r2SCANh run on trigonal Mg3Sb2, on the lattice of Mg3Bi2 finished: calculated direct band gap = 1.854 eV
GGA-PBEsol run on CuCl [I41/amd] finished: lattice constant a = 6.050 Å, c-axis lattice parameter = 8.834 Å, ρ = 4.067 g/cm^3, average nearest-neighbor distance ⟨d_NN⟩ = 2.125 Å, smallest first-neighbour distance of copper = 2.125 Å, distance from Cu to its farthest first-shell neighbor = 2.125 Å [experimental value: CuCl (zincblende, F-43m): density 4.136 g/cm³]
PET-OMAD-S (machine-learned potential) run on CaCu5-type Cu5Sr finished: V/N = 15.3 A^3/atom [experimental value: volume 16.21 Å³/atom (diffraction)]
r2SCAN meta-GGA run on MnTlCs2F6 [R-3m] finished: max. atomic spin moment m_s = 4.490 μ_B
GGA-PBE run on MgCd2Zn3O6 [C222], -1% biaxial strain in the (010) plane finished: lattice constant a = 4.752 Å, unit cell dimension b = 14.56 Å, c-axis lattice parameter = 4.747 Å, ρ = 5.472 g/cm^3, average nearest-neighbor distance ⟨d_NN⟩ = 2.037 Å, smallest first-neighbour distance of zinc = 2.012 Å
PBE+U run on Mn2La2O3Se2 [I4/mmm] finished: calculated electronic band gap = 1.92 eV [experimental value: optical gap 1.38 eV (powder, absorption onset)]
PBE+D3(BJ) run on W2O3S3 [Cmm2], +1% uniaxial strain along [010], other dimensions held finished: average nearest-neighbor distance ⟨d_NN⟩ = 1.988 Å, smallest first-neighbour distance of tungsten = 1.709 Å, distance from W to its farthest first-shell neighbor = 2.368 Å
GGA-PBE run on NbVSr2O6 [P4/mmm], -2.25% biaxial strain in the (001) plane finished: magnetic moment per atom = 0.16 μB per atom
DFT-LDA run on CuSnPF [P4/mmm] finished: D(E) averaged from about 0.2 eV below to about 0.2 eV above E_F = 0.147 states/eV per atom
GFN1-xTB (tight binding) run on B3AlP2As2 [Cm] (remark: without LO-TO splitting) finished: highest phonon wavenumber at q = 0 (without LO–TO splitting) = 700 cm-1
MACE-MPA-0 (machine-learned potential) run on SnGe4Pb [P21] finished: enthalpy of formation = 0.10 eV atom⁻¹
GGA-PBEsol run on BaSrZr2O6 [Pmm2], -0.5% uniaxial strain along [010] finished: lattice constant a = 4.160 Å, unit cell dimension b = 8.264 Å, c-axis lattice parameter = 4.178 Å, ρ = 5.821 g/cm^3, average nearest-neighbor distance ⟨d_NN⟩ = 2.208 Å, smallest first-neighbour distance of strontium = 2.721 Å
EAM (force field) run on AgW4 [I4/mmm] finished: bulk modulus K = 258 GPa
PBE+rVV10L run on MnTe2 [Fd-3m] finished: magnetic moment per atom = 0.99 μB per atom
SevenNet-l3i5 (machine-learned potential) run on ZrAl2PbO6 [R32] finished: enthalpy of formation = -2.51 eV atom⁻¹
LAK run on WHfN2 [P-6m2] (remark: doubtful: it includes the strain energy of another functional's geometry) finished: enthalpy of formation = -0.75 eV atom⁻¹
SevenNet-l3i5 (machine-learned potential) run on Sc4ZnMgO8 [F-43m] finished: isotropic aggregate V_P = 7.745 km/s, aggregate shear-wave velocity V_S = 4.192 km/s, Θ_D (elastic) = 604.6 K
GGA-PBEsol run on ordered Ga0.75Al0.25N [Pm], -2.25% biaxial strain in the (001) plane finished: lattice constant a = 5.027 Å, unit cell dimension b = 3.094 Å, c-axis lattice parameter = 5.563 Å, ρ = 5.608 g/cm^3, average nearest-neighbor distance ⟨d_NN⟩ = 1.901 Å, smallest first-neighbour distance of gallium = 1.918 Å
MACE-MPA-0 (machine-learned potential) run on Zn2CdMgTe4 [P3m1] finished: Hill shear modulus = 15.80 GPa, Young's modulus (Voigt–Reuss–Hill average) = 41.86 GPa, elastic stiffness coefficient c11 = 61.62 GPa, elastic stiffness coefficient c12 = 31.69 GPa, elastic stiffness coefficient c13 = 23.78 GPa, elastic stiffness coefficient c33 = 76.70 GPa
PET-OMAD-S (machine-learned potential) run on cubic SrSnO3 [Pm-3m] finished: V/N = 13.4 A^3/atom [experimental value: SrSnO3 (Pnma): volume 13.13 Å³/atom (diffraction)]
MS2 run on AuPt [P-6m2], -0.5% uniaxial strain along [0001] finished: V/N = 15.8 A^3/atom
DFT-LDA run on Cu2MgS2 [P-4m2] finished: enthalpy of formation = -0.66 eV atom⁻¹
GGA-PBE run on Na2SiO3 [Cmc21] finished: ρ = 2.542 g/cm^3, average nearest-neighbor distance ⟨d_NN⟩ = 1.862 Å, lattice constant a = 10.62 Å, unit cell dimension b = 6.155 Å, c-axis lattice parameter = 4.878 Å, avg. NN distance at the Na site (4 neighbors) = 2.369 Å [experimental value: density 2.61 g/cm³ (298 K), a = 10.43, b = 6.02, c = 4.81 Å (diffraction, on the paper's own axes)]
DFT-LDA run on ZnCd2MgS4 [P3m1] (remark: doubtful: it includes the strain energy of another functional's geometry) finished: enthalpy of formation = -0.92 eV atom⁻¹